First-principles data

1. trigonal HgBiRbF₆ (space group P312): r2SCAN + SOC electronic band gap at the r2SCAN+SOC level 3.68 eV
2. monoclinic HfO₂ (space group P2₁/c): r2SCAN + SOC electronic band gap at the r2SCAN+SOC level 4.59 eV [lab value: band gap = 5.8 eV (monoclinic)]
3. K3YSc2S6 (space group C2/m): r2SCAN + SOC electronic band gap at the r2SCAN+SOC level 2.28 eV
4. triclinic Cu₂BaSiSe₃S (space group P1): r2SCAN + SOC electronic band gap at the r2SCAN+SOC level 1.39 eV
5. RbAs4O6I (space group P6/mmm): r2SCAN + SOC electronic band gap at the r2SCAN+SOC level 2.99 eV
6. ε-InSe (space group P6̄m2): r2SCAN + SOC electronic band gap at the r2SCAN+SOC level 0.81 eV [lab value: band gap = 1.31 eV (4 K, near-band-edge photoluminescence peak)]
7. monoclinic TaSr₂Na₃S₆ (space group C2/m): r2SCAN + SOC electronic band gap at the r2SCAN+SOC level 1.89 eV
8. Rb2KAl3F12 (space group R-3m): r2SCAN + SOC electronic band gap at the r2SCAN+SOC level 7.90 eV
9. tetragonal HfFr₄Te₄ (space group I4̄2m): r2SCAN + SOC electronic band gap at the r2SCAN+SOC level 2.38 eV
10. cubic Hg₄CsI (space group F4̄3m): r2SCAN + SOC electronic band gap at the r2SCAN+SOC level 0.62 eV
11. rhombohedral Ba₇PdB₆O₁₈ (space group R3̄): r2SCAN + SOC electronic band gap at the r2SCAN+SOC level 1.97 eV
12. C13H12O6 (space group P21): r2SCAN + SOC electronic band gap at the r2SCAN+SOC level 4.18 eV
13. rhombohedral Li₂NaAsI₆ (space group R3): r2SCAN + SOC electronic band gap at the r2SCAN+SOC level 2.31 eV
14. triclinic C₂₆H₃₆N₂O₄ (space group P1̄): r2SCAN + SOC electronic band gap at the r2SCAN+SOC level 2.67 eV
15. triclinic C₁₅H₁₅FN₄O₄ (space group P1̄): r2SCAN + SOC electronic band gap at the r2SCAN+SOC level 3.26 eV
16. Cs2H2P2O7 (space group C2/c): r2SCAN + SOC electronic band gap at the r2SCAN+SOC level 6.00 eV